Calculations on Al6In2N (space group Fm-3m) with PBEsol yield a crystal density of 4.456 g/cc, a mean nearest-neighbour distance of 2.294 angstrom, a cell parameter a of 8.455 angstrom and a mean first-shell distance at the Al site of 2.096 angstrom.
Calculations on Co2 Hf2 In1 Ir2 Sn1 (space group No. 115) with r2SCAN yield a crystal density of 13.91 g/cc, a mean nearest-neighbour distance of 2.760 angstrom, a cell parameter a of 4.521 angstrom, a c of 6.382 angstrom and an avg. NN distance at the Sn site (8 neighbors) of 2.761 angstrom.
Calculations on N3 O1 Ti4 (space group No. 65) with r2SCAN yield a crystal density of 5.402 g/cc, a mean nearest-neighbour distance of 2.079 angstrom, a cell parameter a of 6.000 angstrom, a length of lattice vector b of 8.506 angstrom, a c of 3.005 angstrom and an avg. NN distance at the N site (6 neighbors) of 2.098 angstrom.
Calculations on As2 S2 Se1 (space group No. 160) with rev-vdW-DF2 yield a crystal density of 4.581 g/cc, a mean nearest-neighbour distance of 2.594 angstrom, a cell parameter a of 3.691 angstrom, a c of 27.00 angstrom and an avg. NN distance at the As site (6 neighbors) of 2.637 angstrom.
With r2SCAN, we obtain for PdInSn (space group R3m) a crystal density of 8.669 g/cc, a mean nearest-neighbour distance of 2.764 angstrom, a cell parameter a of 3.396 angstrom, a c of 19.56 angstrom and an avg. NN distance at the Pd site (12 neighbors) of 3.084 angstrom.
With r2SCAN, we obtain for Zr5In2Sn (space group I4/mmm) a crystal density of 7.529 g/cc, a mean nearest-neighbour distance of 3.149 angstrom, a cell parameter a of 4.456 angstrom, a c of 17.87 angstrom and an avg. NN distance at the Zr site (12 neighbors) of 3.154 angstrom.
With PBEsol, we obtain for the lead tin zinc telluride Pb3SnZnTe5 (space group No. 160) a crystal density of 7.831 g/cc, a mean nearest-neighbour distance of 3.094 angstrom, a cell parameter a of 4.420 angstrom, a c of 54.29 angstrom and an avg. NN distance at the Zn site (6 neighbors) of 2.936 angstrom.
With PBEsol, we obtain for ordered SnS0.5Se0.5Te (space group No. 5) (C2 order with 50% unlike pairs) a crystal density of 5.497 g/cc, a mean nearest-neighbour distance of 2.616 angstrom, a cell parameter a of 9.460 angstrom, a length of lattice vector b of 12.61 angstrom, a c of 12.95 angstrom and an interaxial angle β in the conventional cell of 109.2 degrees.
Calculations on HfPtVS6 (space group P312) with r2SCAN+D3(BJ) yield a crystal density of 5.728 g/cc, a mean nearest-neighbour distance of 2.401 angstrom, a cell parameter a of 5.953 angstrom, a c of 5.828 angstrom and an avg. NN distance at the Pt site (6 neighbors) of 2.406 angstrom.
With r2SCAN, we obtain for the Mn-Nb-Zn compound MnNbZn4 (space group No. 216) a crystal density of 7.724 g/cc, a mean nearest-neighbour distance of 2.637 angstrom, a cell parameter a of 7.061 angstrom and an avg. NN distance at the Mn site (16 neighbors) of 2.959 angstrom.
Calculations on the calcium lead chloride Ca2PbCl6 (space group No. 162) with HSE06+D3 yield a crystal density of 3.094 g/cc, a mean nearest-neighbour distance of 2.773 angstrom, a cell parameter a of 7.261 angstrom, a c of 5.878 angstrom and an avg. NN distance at the Cl site (3 neighbors) of 2.804 angstrom.
Calculations on Hf6Si2BC (space group C2/m) with r2SCAN yield a crystal density of 11.40 g/cc, a mean nearest-neighbour distance of 2.384 angstrom, a cell parameter a of 10.96 angstrom, a length of lattice vector b of 3.477 angstrom, a c of 8.788 angstrom and an interaxial angle β in the conventional cell of 90.17 degrees.
With r2SCAN, we obtain for CsTiS2 (space group R3m) a crystal density of 4.287 g/cc, a mean nearest-neighbour distance of 2.737 angstrom, a cell parameter a of 3.708 angstrom, a c of 23.90 angstrom and an avg. NN distance at the Ti site (6 neighbors) of 2.532 angstrom.
Calculations on the Ti-Ni-Al compound TiNi4Al3 (space group No. 139) with r2SCAN yield a crystal density of 6.222 g/cc, a mean nearest-neighbour distance of 2.494 angstrom, a cell parameter a of 4.110 angstrom, a c of 11.49 angstrom and a mean first-shell distance at the Al site of 2.635 angstrom.
Calculations on Ag5 Cu1 O2 Te1 (space group No. 123) with PBEsol yield a crystal density of 7.424 g/cc, a mean nearest-neighbour distance of 2.263 angstrom, a cell parameter a of 4.178 angstrom, a c of 9.772 angstrom and an avg. NN distance at the Ag site (2 neighbors) of 2.412 angstrom.
With PBEsol, we obtain for the Cd-Dy compound Cd3Dy (space group No. 225) (remark: not the ground state) a crystal density of 9.365 g/cc, a mean nearest-neighbour distance of 3.064 angstrom, a cell parameter a of 7.077 angstrom and an avg. NN distance at the Cd site (8 neighbors) of 3.064 angstrom.
Calculations on C1 Cr1 N1 Nb1 (space group No. 12) with r2SCAN yield a crystal density of 7.021 g/cc, a mean nearest-neighbour distance of 2.097 angstrom, a cell parameter a of 10.22 angstrom, a length of lattice vector b of 3.084 angstrom, a c of 5.198 angstrom and an interaxial angle β in the conventional cell of 99.18 degrees.
Calculations on the titanium gallium bromide TiGaBr6 (space group No. 148) with r2SCAN yield a crystal density of 4.600 g/cc, a mean nearest-neighbour distance of 2.552 angstrom, a cell parameter a of 6.513 angstrom, a c of 17.60 angstrom and an avg. NN distance at the Ga site (6 neighbors) of 2.643 angstrom.
Calculations on the hafnium palladium phosphide HfPdP (space group No. 189) with r2SCAN yield a crystal density of 11.16 g/cc, a mean nearest-neighbour distance of 2.487 angstrom, a cell parameter a of 6.487 angstrom, a c of 3.869 angstrom and a mean first-shell distance at the P site of 2.520 angstrom.
With PBEsol, we obtain for the Ir-Co-Ni-Al compound IrCo2Ni2Al5 (space group No. 160) a crystal density of 7.792 g/cc, a mean nearest-neighbour distance of 2.457 angstrom, a cell parameter a of 4.077 angstrom, a c of 24.97 angstrom and an avg. NN distance at the Ir site (8 neighbors) of 2.528 angstrom.
Calculations on Pd3InSn2 (space group P63/mmc) with r2SCAN yield a crystal density of 9.058 g/cc, a mean nearest-neighbour distance of 2.778 angstrom, a cell parameter a of 5.627 angstrom and a c of 8.978 angstrom.
Calculations on the strontium niobium ruthenium oxide Sr8NbRuO12 (space group No. 148) with r2SCAN yield a crystal density of 5.420 g/cc, a mean nearest-neighbour distance of 2.233 angstrom, a cell parameter a of 9.822 angstrom, a c of 11.96 angstrom and an avg. NN distance at the Nb site (6 neighbors) of 2.013 angstrom.
With r2SCAN, we obtain for the Nb-W-Sn compound Nb2W3Sn (space group No. 65) a crystal density of 13.74 g/cc, a mean nearest-neighbour distance of 2.799 angstrom, a cell parameter a of 4.485 angstrom, a length of lattice vector b of 13.61 angstrom, a c of 3.389 angstrom and an avg. NN distance at the Nb site (14 neighbors) of 3.006 angstrom.
With PBEsol, we obtain for P1 S1 U1 (space group No. 139) a crystal density of 9.410 g/cc, a mean nearest-neighbour distance of 2.704 angstrom, a cell parameter a of 3.735 angstrom, a c of 15.23 angstrom and an avg. NN distance at the P site (8 neighbors) of 2.713 angstrom.
Calculations on Al1 Ba1 Cu1 Lu1 O5 (space group No. 99) with r2SCAN yield a crystal density of 7.248 g/cc, a mean nearest-neighbour distance of 2.014 angstrom, a cell parameter a of 3.770 angstrom, a c of 7.782 angstrom and an avg. NN distance at the Al site (5 neighbors) of 1.908 angstrom.
Calculations on the Co-Au-Pd compound CoAu2Pd (space group No. 123) with PBEsol (remark: doubtful) yield a crystal density of 15.72 g/cc.
Calculations on the gadolinium silver oxide GdAgO2 (space group No. 166) with PBEsol yield a crystal density of 7.326 g/cc, a mean nearest-neighbour distance of 2.096 angstrom, a cell parameter a of 3.564 angstrom, a c of 18.37 angstrom and an avg. NN distance at the Ag site (2 neighbors) of 2.027 angstrom.
With r2SCAN, we obtain for the Mo-Ag compound MoAg2 (space group No. 63) a crystal density of 10.30 g/cc, a mean nearest-neighbour distance of 2.696 angstrom, a cell parameter a of 8.624 angstrom, a length of lattice vector b of 5.176 angstrom, a c of 4.501 angstrom and an avg. NN distance at the Ag site (12 neighbors) of 2.884 angstrom.
With r2SCAN, we obtain for the zinc titanium oxide ZnTi2O4 (space group No. 63) a crystal density of 5.403 g/cc, a mean nearest-neighbour distance of 2.035 angstrom, a cell parameter a of 2.891 angstrom, a length of lattice vector b of 9.556 angstrom, a c of 10.02 angstrom and an avg. NN distance at the Ti site (6 neighbors) of 2.041 angstrom.
With r2SCAN, we obtain for Li3PtPd8 (space group R-3m) a crystal density of 8.791 g/cc, a mean nearest-neighbour distance of 2.689 angstrom, a cell parameter a of 5.182 angstrom, a c of 26.01 angstrom and a mean first-shell distance at the Li site of 3.192 angstrom.
Calculations on C3 Ge2 Pb5 (space group No. 156) with r2SCAN yield a crystal density of 8.533 g/cc, a mean nearest-neighbour distance of 2.393 angstrom, a cell parameter a of 4.000 angstrom and a c of 17.09 angstrom.
In the lab, H1 Lu1 O1 (F-43m) shows a = 5.172 Å (X-ray powder diffraction). With PBEsol, we obtain for H1 Lu1 O1 (space group No. 216) a crystal density of 9.468 g/cc, a mean nearest-neighbour distance of 2.220 angstrom, a cell parameter a of 5.126 angstrom and an avg. NN distance at the Lu site (8 neighbors) of 2.220 angstrom.